Simulation summary

| formula | space group | case | functional | remark | volume [Å3/atom] | expt. |
|---|---|---|---|---|---|---|
| Cu<sub>3</sub>ISn<sub>2</sub>N | No. 160 | - | PBEsol | - | 19.1 | - |
| ordered W<sub>0.5</sub>Mo<sub>0.5</sub>N | No. 164 | -2% isotropic strain within the (11-20) plane | PBEsol | - | 9.6 | - |
| NiAs-type BaO | No. 194 | - | PBE+SOC | - | 20.9 | - |
| Ta5CB4 | R-3m | at 3 GPa | SevenNet-0 (machine-learned potential) | - | 12.1 | - |
| PtCuAl<sub>4</sub> | No. 65 | - | PBE | - | 17.2 | - |
| Sr<sub>2</sub>ZrTiO<sub>6</sub> | No. 225 | - | PET-MAD-S 1.6+D3(BJ) (machine-learned potential) | - | 12.9 | - |
| CrCoBr<sub>4</sub> | No. 65 | - | SevenNet-l3i5 (machine-learned potential) | - | 25.1 | - |
| YScInN<sub>3</sub> | No. 107 | -2% isotropic strain within the (100) plane | PET-OMAD-S (machine-learned potential) | - | 12.4 | - |
| Ga<sub>2</sub>AlNAs<sub>2</sub> | No. 119 | - | PBE | - | 19.1 | - |
| TiPtSi<sub>2</sub> | No. 31 | -2% isotropic strain within the (100) plane | PBE | - | 14.4 | - |
| Mn2ZrTiO6 | R3 | +2.4% biaxial strain in the (0001) plane | PBEsol | not the ground state | 11.5 | - |
| LaLuO<sub>3</sub> | No. 156 | uniaxial [0001] strain of -1% | SevenNet-l3i5 (machine-learned potential) | - | 14.7 | - |
| Sc<sub>2</sub>AlGaO<sub>6</sub> | No. 146 | - | PBEsol | - | 10.2 | - |
| chalcopyrite AgAlSe2 | I-42d | -3% biaxial strain in the (110) plane | PBE+D3(BJ) | - | 23.8 | unstrained AgAlSe2 (I-42d): volume = 23.83 Å³/atom (diffraction) |
| CaMn<sub>2</sub>Si<sub>4</sub>O<sub>12</sub> | No. 5 | - | r2SCAN | - | 11.2 | - |
| ordered Si<sub>0.5</sub>Ge<sub>0.5</sub> | No. 160 | - | GFN1-xTB (tight binding) | - | 23.0 | - |
| CuCd | No. 221 | +1% isotropic strain within the (001) plane | LAK | - | 17.2 | - |
| MAX-phase Ta<sub>2</sub>GaC | - | uniaxial [0001] strain of -0.5% | PET-MAD-S 1.6 (machine-learned potential) | - | 14.1 | - |
| LiCuFBr | R3m | - | PBE | - | 18.2 | - |
| Pt<sub>5</sub>Ni<sub>3</sub> | No. 35 | +1% isotropic strain within the (100) plane | MEAM (force field) | - | 13.8 | - |
| ZrTi2Si2Ge | Cmmm | +0.75% uniaxial strain along [100] | PET-OMat-S (machine-learned potential) | - | 16.4 | - |
| SnReS<sub>3</sub>Te | No. 156 | - | PBE+D3(BJ) | - | 21.7 | - |
| layered perovskite Li<sub>2</sub>La<sub>2</sub>Ti<sub>3</sub>O<sub>10</sub> | - | +2% isotropic strain within the (110) plane | PBEsol | - | 11.7 | - |
| VIrSi<sub>2</sub> | No. 26 | -3% isotropic strain within the (001) plane | PET-MAD-S 1.6 (machine-learned potential) | - | 13.2 | - |
| Mg<sub>2</sub>CdZnO<sub>4</sub> | No. 12 | +2% isotropic strain within the (100) plane | PBEsol | - | 10.8 | - |
| MnFeB8 | P2/m | -3% uniaxial strain along [001] | PET-OMat-S (machine-learned potential) | - | 7.1 | - |
| Hf3SiGe2O12 | P2 | - | MACE-MPA-0 (machine-learned potential) | - | 19.3 | - |
| Hf<sub>2</sub>Ti<sub>3</sub>CN<sub>4</sub> | No. 160 | -2% isotropic strain within the (0001) plane | MACE-MPA-0 (machine-learned potential) | - | 10.3 | - |
| ordered Mg<sub>0.5</sub>Zn<sub>0.5</sub>O | No. 156 | uniaxial [11-20] strain of -0.75% | PBE | - | 12.3 | - |
| ordered Hg<sub>0.5</sub>Zn<sub>0.5</sub>S | No. 186 | uniaxial [11-20] strain of +1.6% | Stillinger-Weber (force field) | - | 22.4 | - |
| Ta<sub>2</sub>WS<sub>6</sub> | No. 8 | - | PBE+D3(BJ) | - | 18.1 | - |
| MoSi2-type AlAu2 | I4/mmm | - | LDA | - | 15.9 | - |